Computed values

Stillinger-Weber (force field) run on Hg2Zn3S4Se (#160) finished: K0 = 82 GPa
PBE+D3(BJ) run on In3GaSe3S (#6) finished: K0 = 29 GPa
PBE+D3(BJ) run on LaAsI6 (#146) finished: K0 = 12 GPa
SevenNet-0 (machine-learned potential) run on HfZrTa2Nb2V2C8 (#160) finished: K0 = 281 GPa
PBE run on CdAlInTe4 (#82) finished: K0 = 23 GPa
PET-OMat-S (machine-learned potential) run on HfTiGe2Si2 (#5) finished: K0 = 122 GPa
PBEsol run on Cu3Ir (#221) finished: K0 = 217 GPa
PBEsol run on CoCuSi2 (#26) finished: K0 = 168 GPa
PET-OMAD-S+D3(BJ) (machine-learned potential) run on CdZn4Se3Te2 (R3m) finished: K0 = 57 GPa
PET-OMAD-S+D3(BJ) (machine-learned potential) run on InGaAlAs3 (Imm2) finished: K0 = 66 GPa
PET-MAD-S 1.6 (machine-learned potential) run on In2PN (#115) finished: K0 = 91 GPa
SevenNet-0+D3(BJ) (machine-learned potential) run on ZrTiCl8 (P2) finished: K0 = 13 GPa
PBE+D3(BJ) run on ordered InSe0.5S0.5 (#164) finished: K0 = 28 GPa
MACE-MPA-0 (machine-learned potential) run on HfSnS4 (#74) finished: K0 = 42 GPa
MACE-MPA-0 (machine-learned potential) run on Sc3In2Ga3 (#187) finished: K0 = 58 GPa
GFN1-xTB (tight binding) run on Ge5C3 (#215) finished: K0 = 121 GPa
PET-OMat-S (machine-learned potential) run on Zr2VC3 (#71) finished: K0 = 225 GPa
PBE run on KNaSbNbO6 (#216) finished: K0 = 167 GPa
SevenNet-0 (machine-learned potential) run on CdMg3Zn2Se6 (#156) finished: K0 = 47 GPa
PBEsol run on wurtzite magnesium selenide (#186) finished: K0 = 48 GPa [observed: MgSe (Fm-3m): bulk modulus 62.8 GPa (powder, energy-dispersive X-ray diffraction under pressure)]
PET-OMAD-S (machine-learned potential) run on CuAu-ordered In0.5Ga0.5Sb finished: K0 = 43 GPa
PBE run on ordered Ta0.5Nb0.5P (#8) finished: K0 = 198 GPa
SevenNet-l3i5 (machine-learned potential) run on TiTaAl4 (#38) finished: K0 = 126 GPa
PBEsol run on Ag9GaSn2 (#164) finished: K0 = 102 GPa
EAM (force field) run on Fe3Co4Ni5 (Pm) finished: K0 = 160 GPa
PET-MAD-S 1.6 (machine-learned potential) run on HfZr2Ti2N5 (I4/mmm) finished: K0 = 225 GPa
MACE-MPA-0 (machine-learned potential) run on ordered Mg0.5Zn0.5O (#65) finished: K0 = 104 GPa
MACE-MPA-0 (machine-learned potential) run on W6Mo (R-3) finished: K0 = 358 GPa
PET-OMAD-S+D3(BJ) (machine-learned potential) run on ordered Cd0.5Zn0.5Cl2 (#12) finished: K0 = 28 GPa
PBEsol+D3(BJ)-ATM run on NaLiNb2O6 (#146) finished: K0 = 91 GPa
MACE-MPA-0 (machine-learned potential) run on ScGaInAlO6 (#8) finished: K0 = 141 GPa
PBEsol run on Zr2CN (#123) finished: K0 = 254 GPa